Calculated properties

compound; symmetry; case; lab value; functional; remark; total magnetic moment per atom [μB/atom]
MnH12TeO9; R3; under 3 GPa pressure; -; mBEEF; -; 0.22
VGaO3; R3c; in the unit cell of AlGaO3; -; DFT (r2SCAN); -; 0.40
Co3Ni5Sn4; P3m1; -; -; DFT (LDA); doubtful; 0.09
CsMnVF6; P-31m; -; -; DFT (LDA); -; 0.78
IrCr2SbO8; Cmmm; -1.5% axial strain in the [001] direction; -; hybrid DFT (HSE06); doubtful; 0.33
Fe2Pd5Ni2Si; P4/mmm; -; -; DFT (PBEsol); doubtful; 0.86
CoNi2; C2/m; -3% [010] uniaxial strain, lateral dimensions fixed; -; DFT (r2SCAN); -; 1.05
Ni2Cu4Al; R3m; -0.8% isotropic strain within the (0001) plane; -; HSE03; -; 0.17
MnWCo3; Cc; -; -; hybrid DFT (HSE06); -; 1.43
UCu4Al8; I4/mmm; -; -; hybrid DFT (HSE06); -; 0.20
TaMnSe5; P21/m; +1.5% [010] uniaxial strain, lateral dimensions fixed; -; r2SCAN+rVV10; not the ground state; 0.55
ErTi2Ga4; I4/mmm; -; saturation moment per atom 1.286 μB (magnetisation); DFT (r2SCAN); -; 0.42
Fe2Ni3Ge; P-3m1; -; -; MS2; doubtful: the cells may differ in a second way, such as a distortion that only some of them made, so their differences needn't come from the stated change; 1.17
CoPtCu5; Cm; -; -; DFT (r2SCAN); -; 0.27
MnHgSSe; P3m1; -; -; DFT (PBEsol); not the ground state; 1.24
Pd8Mn; I4/mmm; -; -; DFT (r2SCAN); -; 0.77
CdFeC2O6; R-3; opposite spins on successive (10-11) layers; -; DFT (r2SCAN); -; 0.00
Mg2VTaN4; P2/m; -; -; hybrid DFT (HSE06); -; 0.00
HfVSn2S8; P3m1; in the ferromagnetic phase; -; OFR2; -; 0.08
FrMnSb; P4/nmm; -; -; SOGGA; -; 0.00
MgV5O12; C2; -; -; SOGGA; -; 0.17
K2BiRuO6; Fm-3m; -; -; MS2; -; 0.11
PrAgAl3; I4mm; -0.75% isotropic strain within the (100) plane; -; DFT (PBEsol); -; 0.44
FeCo2Ga4; I4/mmm; -2.4% isotropic strain within the (001) plane; -; DFT (PBEsol); -; 0.00
Hf4Cr2IrRh; P4/mmm; -; -; OFR2; -; 0.23
Hf2MoMn3; R-3m; -; -; optPBE-vdW; -; 0.45
MnFe5Ni2; Pmmm; -; -; DFT (PBEsol); -; 2.09
FeAs; P63/mmc; -; -; LDA (VWN); not the ground state; 0.37
InMnAu2; Fm-3m; in the unit cell of MgMnAu2; -; DFT (PBEsol); -; 0.95
VFeCoPt; Pmmm; -; -; DFT (PBEsol); doubtful; 0.44
Li2MoF6; P312; -; -; SCAN; -; 0.22
TiTaCo3Ag; R3m; -; -; DFT (r2SCAN); -; 1.03